DFT results

When trigonal Sn$_3$SiGeC$_3$ (P3m1) is calculated with SCAN (remark: doubtful: it includes the strain energy of another functional's geometry), the enthalpy of formation is 0.49 eV/atom. We ran DFT (PBE) on Sb substituting for Mn in MnS (R-3m) (1 in 14) and found that its total magnetization of the cell is 4.086 Bohr magnetons and its largest atomic spin magnetic moment is 4.082 Bohr magnetons. We ran DFT (PBE) on a Ge substitutional on Si in tetragonal Cu$_2$CaSi$_2$ (I4/mmm) (Ge doping level: 10%) and found that its a-axis length is 4.076 angstrom, its c-axis lattice parameter is 9.967 angstrom, its mean distance between the dopant and its 5 nearest neighbours is 2.478 angstrom and its per-atom volume change ΔV/V$_0$ is 0.758 %. When the (100) orthorhombic Al$_2$Ti surface (Cmmm) (slab thickness = 3.9 Å) is calculated with PET-OMAD-S (machine-learned potential), the surface energy is 1.86 J/m^2. We ran DFT-LDA on neutral antisite Sb on the In sublattice (next to 1 As and 3 Sb) in trigonal In$_2$AsSb (P3m1) (36-atom supercell) and found that its theoretical energy separation between the highest filled and lowest empty states is 0.000 eV. We ran DFT (PBEsol) on monoclinic Al$_5$Co (P2/m) and found that its a-axis length is 4.726 angstrom, its lattice parameter b is 2.811 angstrom and its c-axis lattice parameter is 6.484 angstrom. When triclinic Ga$_4$In$_3$Al$_5$As$_{12}$ (P1) is calculated with r2SCAN meta-GGA (remark: doubtful: it includes the strain energy of another functional's geometry), the enthalpy of formation is -0.49 eV/atom. We ran PET-OMat-S (machine-learned potential) on a neutral Gd interstitial in GdSb (Fm-3m) (32-atom cell, Sb-rich) and found that its E$_{form}$ is 5.02 eV. When a neutral interstitial O atom in trigonal NbTaCN (P3m1) (36-atom host supercell, chemical potentials taken from the elemental phases) is calculated with DFT (PBEsol), the E$_{form}$ is 0.18 eV. In the lab, CdI2 (P63mc) shows a smallest direct gap of 3.8 eV (at an unstated temperature, by optical reflectivity, on a single crystal). We ran PBE+D3(BJ) on 4H-CdI$_2$ (P6$_3$mc) and found that its theoretical lowest direct bandgap is 2.301 eV. We ran DFT (PBE) on neutral antisite Te on the Pd sublattice in merenskyite (PdTe$_2$) (27-atom supercell) and found that its density of states within about 0.4 eV of the Fermi energy is 0.451 states/eV per atom. When Ti2NbTa2C5 (R3m) is calculated with DFT-LDA, the density of states within about 0.4 eV of the Fermi energy is 0.315 states/eV per atom. When a P substitutional on S in a sheet of TaS$_2$ (site fraction 1/24) is calculated with r2SCAN meta-GGA, the workfunction is 5.20 eV. Experimentally, Be2KBO3F2 (R32) has a = 4.427, c = 18.744 Å. We ran r2SCAN meta-GGA on rhombohedral Be$_2$KBO$_3$F$_2$ (R32) and found that its a-axis length is 4.425 angstrom and its c-axis lattice parameter is 18.54 angstrom. When the (001) FeB-type MnB surface (slab thickness = 6.1 Å) is calculated with vdW-DF-C09, the density of states within about 0.2 eV of the Fermi energy is 0.790 states/eV per atom, the spin polarization near E$_F$ is 28.54 % and the largest atomic spin magnetic moment is 2.283 Bohr magnetons. When the (11$\bar{2}$0) trigonal ZnCdSe$_2$ surface (P3m1) (slab thickness = 8.4 Å) is calculated with PBE+D3(BJ), the electron affinity (EA) is 4.14 eV.